Calculated properties

According to DFT-PBEsol, trigonal Ga₂AlP₂Sb (P3m1) has a calculated bandgap energy of 0.00 eV.

According to optB86b-vdW, tetragonal Mn₃NiN (P-4m2) has a calculated bandgap energy of 0.00 eV.

At the HSE06@PBE level, trigonal WMoS₃Se (P3m1) shows a calculated bandgap energy of 0.99 eV.

At the HSE06@PBE level, rhombohedral LiAgTa₂O₆ (R32) shows a calculated bandgap energy of 3.92 eV.

At the DFT-PBE level, rhombohedral Cd₆Hg₂S₃Se₅ (R3m) shows a calculated bandgap energy of 0.00 eV.

According to rev-vdW-DF2, PbSiC2 (P-3m1) (on the lattice of GeSiC2) has a calculated bandgap energy of 0.00 eV.

At the DFT-r2SCAN level, lacunar spinel Mo₄AlS₈ (F-43m) (at 1.5 gigapascals) shows a calculated bandgap energy of 0.00 eV.

According to DFT (LDA), trigonal Ni₃Si₅P (P3m1) has a calculated bandgap energy of 0.00 eV.

At the r²SCAN+D4 level, rhombohedral Bi₂S₃ (R-3m) ((0001) in-plane biaxial strain of +1.5%) shows a calculated bandgap energy of 0.94 eV. As measured, unstrained Bi2S3 (Pnma) has a band gap of 1.3 eV (direct).

At the PBEsol+D3 level, epsilon-InSe (P-6m2) ((0001) in-plane biaxial strain of -2%) shows a calculated bandgap energy of 0.63 eV. Experiment gives unstrained InSe (P-6m2) a band gap of 1.31 eV (4 K, near-band-edge photoluminescence peak).

According to PBE+D3, monoclinic ordered Ga₀.₇₅Al₀.₂₅N (Pm) has a calculated bandgap energy of 2.31 eV. Experiment gives Ga0.75Al0.25N (alloy, amorphous) an optical gap of 4.1 eV (film, from transmission cutoff near 300 nm, UV-visible transmission).

At the DFT-PBE level, orthorhombic ordered Ge₀.₅Si₀.₅O₂ (Cmmm) ((001) in-plane biaxial strain of +0.8%) shows a calculated bandgap energy of 2.61 eV.